First-principles data

1. Hf4Zr3Sn in Pmm2: MACE-MPA-0 (machine-learned potential) bulk modulus 98 GPa
2. Mo3Ag in P2/m: PET-OMAD-S (machine-learned potential) bulk modulus 220 GPa
3. Cu6S2HCl in C2: DFT-PBEsol density 5.777 g/cc, average nearest-neighbor distance 1.945 Å, unit-cell parameter a 6.555 Å, lattice parameter b 5.518 Å, c-axis lattice parameter 7.694 Å, β (conventional cell) 95.55 °
4. orthorhombic dicalcium silicide, -3% uniaxial strain parallel to [010]: DFT-PBEsol unit-cell parameter a 7.553 Å, lattice parameter b 4.646 Å, c-axis lattice parameter 9.034 Å, density 2.268 g/cc, average nearest-neighbor distance 3.005 Å, shortest Ca nearest-neighbour distance 2.937 Å [measured: Ca2Si (Pnma): a = 7.691, b = 4.817, c = 9.048 Å (powder, diffraction, on the paper's own axes); unstrained Ca2Si (Pnma): density 2.12 g/cm³ (X-ray)]